DFT results

DFT-HSE06 predicts that wurtzite InAs (space group P63mc) has a calculated smallest direct gap of 0.211 eV. Experimentally, InAs (wurtzite, P63mc) has a band gap of 0.48 eV (nanostructure, 10 K, polarized photocurrent spectroscopy).
DFT-PBEsol gives NaAlZr₂O₆ (space group P4/mmm, no. 123) an energy of formation of -2.39 eV per atom.